Simulation summary

Task: estimate the DFT (r2SCAN) result for L21 Ag2InSm.
Answer: V/N 21.6 Å3/atom
In experiments on it, the volume is 21.45 Å³/atom (diffraction).

Q: What does DFT (r2SCAN) give for CrN2Ni (space group I-42d, tetragonal)?
A: The avg. Bader charge (Ni) is 0.94 e, the avg. Bader charge (Cr) is 1.66 e and the avg. Bader charge (N) is -1.30 e.

Q: What does r2SCAN shifted to the HSE06 gap give for As5Co5Nb4 (space group I-4, tetragonal)?
A: The refractive index in the long-wavelength limit is 4.11, the ε_inf is 16.9, the index of refraction at 589 nm is 5.35, the long-wavelength birefringence is 0.014, the birefringence at a wavelength of 589 nm is 0.124 and the direct optical absorption onset E_onset at 1 μm⁻¹ is 1.95 eV.

Q: What does DFT (r2SCAN) give for InPt6W (space group P4/mmm, tetragonal)?
A: The Pt–Pt nearest-neighbor distance is 2.74 angstrom, the minimum W–Pt interatomic distance is 2.74 angstrom and the minimum Pt–In interatomic distance is 2.81 angstrom.